First-principles data

B1 La1 Rh2 Ru1 (P4/mmm)
functional: r2SCAN
volume: 15.4 Å³/atom

C10H14Cl2CoN2O2 (P-1)
functional: r2SCAN+rVV10
volume: 9.6 Å³/atom
lab value: volume 10.18 Å³/atom (293 K, diffraction)

Ti4VGa3 (I4/mcm)
functional: r2SCAN
volume: 15.8 Å³/atom

RaSrAmSbO6 (P-1)
functional: r2SCAN
volume: 15.5 Å³/atom

C15H14AuCl2NS2 (C2/c)
functional: r2SCAN+rVV10
volume: 11.2 Å³/atom

Cd2 Cs2 Sr1 Te4 (C2/m)
functional: r2SCAN+rVV10
volume: 39.1 Å³/atom

Cu6 Ni1 Zn5 (Immm)
functional: r2SCAN
volume: 12.2 Å³/atom

Al2 Ni1 Si1 (P-3m1)
functional: r2SCAN
volume: 15.1 Å³/atom

Ba2 In1 S5 Sc1 (Cmc21)
functional: r2SCAN+rVV10
volume: 25.6 Å³/atom

C12H15N5O8 (P-1)
functional: r2SCAN+rVV10
volume: 8.7 Å³/atom

As1 Ba1 Ga1 Rh2 (I4mm)
functional: r2SCAN
volume: 21.4 Å³/atom

K2 Li2 Np1 S4 (C2/m)
functional: r2SCAN
volume: 23.3 Å³/atom

Tl2PbPaCl8 (Pmmm)
functional: r2SCAN+rVV10
volume: 29.3 Å³/atom

Ag5 Br8 Na1 (I-4)
functional: r2SCAN+rVV10
volume: 24.9 Å³/atom

barium cadmium niobate (P-3m1)
functional: r2SCAN
volume: 14.6 Å³/atom

Ag5Mn2Cl12 (C2/m)
functional: r2SCAN+U
volume: 23.7 Å³/atom

Ru1 Y4 Zn3 (P4/mmm)
functional: r2SCAN
volume: 21.9 Å³/atom

Ce1 Eu1 Te6 (Amm2)
functional: r2SCAN+rVV10
volume: 31.3 Å³/atom

B4 Pt5 Sr2 (C2/m)
functional: r2SCAN
volume: 15.5 Å³/atom

C3 Cr4 Ge3 Sc2 (C2/c)
functional: r2SCAN
volume: 12.8 Å³/atom

Cl5 Mn1 Rb2 (I4mm)
functional: r2SCAN+U+rVV10
volume: 29.6 Å³/atom

Cl8 Mn2 Pu1 Rb1 (R32)
functional: r2SCAN+U+rVV10
volume: 28.1 Å³/atom

TaNi2Rh (P4/mmm)
functional: r2SCAN
volume: 12.9 Å³/atom

Mo1 Nb1 Ti1 (Fmm2)
functional: r2SCAN
volume: 16.7 Å³/atom